Simulation summary

BiAlO3 [P2_1/m, #11] by DFT-LDA -> mean atomic volume 13 Å³/atom
Cr2Cu3Ge [P6_3/mmc, #194] by OFR2 (remark: not the ground state) -> enthalpy of formation 0.2 eV/atom
Hf2SnO [Fdd2] by DFT (PBEsol) -> electronic density of states near the Fermi level (within about 0.2 eV) 0.277 states/eV per atom
SiH8 [I-4m2, #119], at 2 GPa by HSE06+D3 -> a 4.879 angstrom, lattice parameter c 6.760 angstrom, volumetric mass density 0.746 g/cm^3, mean nearest-neighbor separation 1.152 angstrom, shortest Si nearest-neighbour distance 1.478 angstrom, longest Si–X distance (X = first-shell neighbor) 1.478 angstrom
ordered In0.75Ga0.25Te, atomically thin sheet, +1.5% uniaxial strain along a shortest lattice vector, other dimensions held by rSCAN -> ionization potential 5.7 eV
V3Al [Pm-3n, #223] by r2SCAN meta-GGA -> electronic density of states near the Fermi level (within about 0.2 eV) 1.822 states/eV per atom
barium hexafluoronickelate(IV) (BaNiF6) [R-3m, #166] by HSE06 hybrid DFT -> a 7.363 angstrom, lattice parameter c 7.006 angstrom, volumetric mass density 4.695 g/cm^3, mean nearest-neighbor separation 1.904 angstrom, shortest Ba nearest-neighbour distance 2.830 angstrom, longest Ba–X distance (X = first-shell neighbor) 2.831 angstrom
PdSi2 [Pnnm] by DFT (PBEsol) (remark: without LO-TO splitting) -> ω_max(Γ) 437 1/cm
KBaI2Br [P4/mmm], at 1.5 GPa by r2SCAN meta-GGA -> mean atomic volume 52 Å³/atom
monoclinic magnesium tungstate, -1% uniaxial strain along [010] by RS-DDH -> calculated electronic band gap 5.5 eV; vs experiment: unstrained MgWO4 (wolframite, monoclinic, P2/c): band gap = 4.06 eV
C7H5NO5 [P-1, #2], -0.8% biaxial strain in the (100) plane by r²SCAN+rVV10 -> directionally averaged hole effective mass (harmonic mean) 3.223 m₀, elastic strain energy 0.100 meV atom⁻¹, half-trace of the in-plane stress tensor (compression negative) -0.220 GPa
TaWSSe3 [P-3m1, #164], at 8 GPa by DFT-LDA -> mean atomic volume 18 Å³/atom